- BaSrZrSnO6 [F-43m], -2% (001) biaxial strain: GGA-PBE calculated E_g 4.82 eV
- ε-GaTe [P-6m2]: r2SCAN+rVV10 calculated E_g 0.42 eV; vs experiment: GaTe (monoclinic, C2/m): band gap = 1.7 eV
- hexagonal ZnSe: HSE06@PBE calculated E_g 2.40 eV; vs experiment: band gap = 2.8 eV (wurtzite)
- Rh2Cu [I4/mcm], +1% (100) biaxial strain: GGA-PBE calculated E_g 0.00 eV
- ordered Ge0.2Si0.8C [Cm], ε_[010] = +1.5%, uniaxial: HSE06@PBE calculated E_g 2.26 eV
- Sc2Ta2Al3 [P6/mmm]: WC calculated E_g 0.00 eV
- InCl [Cmcm]: HSE06@PBE calculated E_g 1.65 eV
- α-MoTe2, +2% (0001) biaxial strain: GW (G0W0 from PBE) calculated E_g 0.89 eV; vs experiment: unstrained MoTe2 (2H, P63/mmc): band gap = 0.88 eV (300 K, infrared measurement at ambient conditions)
- Al3V3N8 [P-6], ε_[1-100] = +1.6%, uniaxial: GGA-PBE calculated E_g 0.00 eV
- Li2ZrN2 [P-3m1]: HSE calculated E_g 2.77 eV
- HfPdSi [Pnma], under 10 GPa pressure: HSE (remark: doubtful: the step to a band edge, which was taken from another method's bands, may not hold here) calculated E_g 0.00 eV
- ordered Hf0.25Zr0.75O2 [Pmm2]: HSE06@PBE calculated E_g 6.15 eV
- YVCoCu [Amm2], in the YVCoAu lattice: GGA-PBE calculated E_g 0.00 eV
- MoGeSi [Cmmm], +2.4% strain along the [001] axis, no transverse cell relaxation: revPBE calculated E_g 0.00 eV
- SrSnO3 [Imma]: HSE06@PBE calculated E_g 2.97 eV; vs experiment: SrSnO3 (Pnma): optical gap = 4.1 eV (roughly, an indirect gap, at an unstated temperature)
- ordered Mg0.5Zn0.5O [P3m1], P3m1-type order, 17% pairs of dissimilar atoms: HSE calculated E_g 3.25 eV; vs experiment: Mg0.5Zn0.5O (alloy): band gap = 4.5 eV (film, metastable solid solution)
- Pb3ZrNb2O9 [Pmm2]: vdW-DF calculated E_g 0.00 eV
- ordered Ge0.75Si0.25O2 [P2/m]: HSE06@PBE calculated E_g 4.12 eV
- BaPbSr2Hf4O12 [I4/mmm], -0.5% (001) biaxial strain: PBE0@PBE calculated E_g 5.81 eV
- ordered Ge1.5Si1.5N4 [P-6]: r²SCAN calculated E_g 3.79 eV
- LaOI [P4/nmm]: GW (G0W0 from PBE) calculated E_g 5.42 eV; vs experiment: optical gap = 4.82 eV (powder, diffuse reflectance edge)
- ordered Hf0.5Zr1.5NbN3 [P3m1], +1% (0001) biaxial strain: r²SCAN calculated E_g 0.00 eV
- ScTi4TaGa8 [C2/m], ε_[001] = -3%, uniaxial: WC calculated E_g 0.00 eV
- ZrSi3C2Ge2 [P3m1]: GGA-PBEsol calculated E_g 0.00 eV